First-principles data

DFT-PBEsol gives NbVN2 (P63/mmc) an atomic volume of 9.5 Å^3/atom.
r²SCAN+rVV10 predicts that GeIr2O7 (C2/c) has an atomic volume of 10.1 Å^3/atom.
r²SCAN+U predicts that TcFe3O6 (R32) has an atomic volume of 10.5 Å^3/atom.
DFT (r2SCAN) predicts that Al2GaBN4 (P2_1) has an atomic volume of 10.1 Å^3/atom.
DFT (r2SCAN) gives graphane (CH) (P-3m1) an atomic volume of 6.8 Å^3/atom.
DFT (r2SCAN) gives Pd3Ni2 (I4/mmm) an atomic volume of 13.3 Å^3/atom.
hybrid DFT (HSE06) gives Sr5GeP2 (C2/c) an atomic volume of 32.1 Å^3/atom.
r²SCAN+rVV10 predicts that SnO (Pmn2_1) has an atomic volume of 19.0 Å^3/atom. Experiment gives SnO (P4/nmm) a volume of 18.13 Å³/atom (296 K, diffraction).